Simulation summary

PBEsol predicts that zinc-blende cadmium telluride has a volume per atom of 34 Å3/atom. In the lab, CdTe (F-43m) shows a volume of 34.01 Å³/atom (diffraction).

BLYP gives Sr2AuP [R3m] a volume per atom of 34 Å3/atom.